DFT results

trigonal VSeTe (space group P-3m1); optB88-vdW; magnetic moment: 0.30 μ_B/atom
Zr2SSe3, atomically thin sheet; RPBE; computed band-gap energy: 0.68 eV
ZrHfO4 (space group Pnc2); GGA-PBEsol; εs: 24.7; vs experimental value: Hf0.5Zr0.5O2 (alloy): static permittivity = 61 (10 nm film, 1 kHz, zero bias, oxygen-deficient (0.1 s ozone dose), mixed orthorhombic/tetragonal, small-signal capacitance)
Sr3Nb2O8 (space group R-3m); GGA-PBE (remark: doubtful); mh* (harmonic average over directions): 2.273 m_e
orthorhombic In8P7As (space group Fmm2), (001) plane strained biaxially by +2%; DFT-LDA (remark: doubtful: the gap is so narrow that the bands may be crossed or inverted); computed band-gap energy: 0.11 eV
trigonal GaAgCaSb2 (space group P3m1), (0001) plane strained biaxially by +1%; GGA-PBEsol; N(E) within ~0.2 eV of EF: 0.289 states/eV per atom; strain energy: 1.163 meV atom⁻¹; avg. in-plane stress (+ = tension): 0.797 GPa
zinc monoxide; GGA-PBEsol; mean atomic volume: 11.9 Å³ per atom; vs experimental value: volume = 11.80 Å³/atom (diffraction)
tetragonal Hf2TaBa3O9 (space group P4/mmm); LAK (remark: doubtful: it includes the strain energy of another functional's geometry); E_form: -3.53 eV per atom
4H-zinc monosulfide, initial space group P63mc, form 1; GGA-PBE; mean atomic volume: 20.1 Å³ per atom; vs experimental value: volume = 19.81 Å³/atom (4-layer polytype, diffraction)
monoclinic CrVSe2 (space group C2/m), (001) plane strained biaxially by -1%; SevenNet-l3i5 (machine-learned potential) (remark: doubtful); strain energy: 1.577 meV atom⁻¹; avg. in-plane stress (+ = tension): -1.365 GPa
tetragonal SnSi2 (space group I-4m2), (110) plane strained biaxially by +1.6%, remaining dimensions unchanged; GGA-PBEsol (remark: without LO-TO splitting); ω_max(Γ): 423 cm^-1
Zn4S3Se (space group Pm); DFT-LDA; mh* (harmonic average over directions): 0.398 m_e
rock-salt strontium monotelluride, (001) plane strained biaxially by +0.8%; MACE-MPA-0 (machine-learned potential); strain energy: 1.295 meV atom⁻¹; avg. in-plane stress (+ = tension): 0.671 GPa
NiIr (space group R-3m); SevenNet-l3i5 (machine-learned potential); mean atomic volume: 12.9 Å³ per atom
PdTe2 (space group P-3m1), -3% biaxial strain in the (0001) plane, other dimensions held; GGA-PBE; lowest optical phonon frequency at Γ (imaginary shown as negative): 85.25 cm^-1
monoclinic caesium tetrachloromercurate (space group P2_1), (010) plane strained biaxially by +0.8%; HSE06@PBE; computed minimum direct band gap: 4.315 eV
rhombohedral NbTaAg2O6 (space group R3), (0001) plane strained biaxially by +2%, remaining dimensions unchanged; GGA-PBEsol; mean distance to the closest neighbouring atom: 2.032 Å; d_min(Ta–first shell): 1.933 Å; maximum first-shell Ta–neighbour separation r_max: 2.103 Å
Ga8As7P (space group P3m1), -2.4% biaxial strain in the (0001) plane; r2SCAN meta-GGA; computed band-gap energy: 1.15 eV
ZrHf2S4Se2, atomically thin sheet, uniaxial Δa/a0 = +3.2%, with a the shortest lattice vector; GGA-PBEsol; strain energy: 8.681 meV atom⁻¹; in-plane uniaxial stress (+ tensile, − compressive): 2.213 N/m
Ga3AlP3As (space group Cm); DFT-LDA; mh* (harmonic average over directions): 0.209 m_e
monoclinic Ni3Pd (space group C2/m), uniaxial strain ∥ [001]: +1.6%; MACE-MPA-0 (machine-learned potential); strain energy: 1.289 meV atom⁻¹; uniaxial stress (tension positive): 2.185 GPa
hexagonal ZnSnSe2 (space group P-6m2); DFT-LDA; mh* (harmonic average over directions): 0.679 m_e
indium monoarsenide, (110) plane strained biaxially by +1.5%; GGA-PBE; mean atomic volume: 30.0 Å³ per atom; vs experimental value: unstrained InAs (F-43m): volume = 27.79 Å³/atom (diffraction)
tetragonal ZrBaO2Se (space group P4/mmm), under 10 GPa pressure; r2SCAN meta-GGA; lowest optical phonon frequency at Γ (imaginary shown as negative): -124.1 cm^-1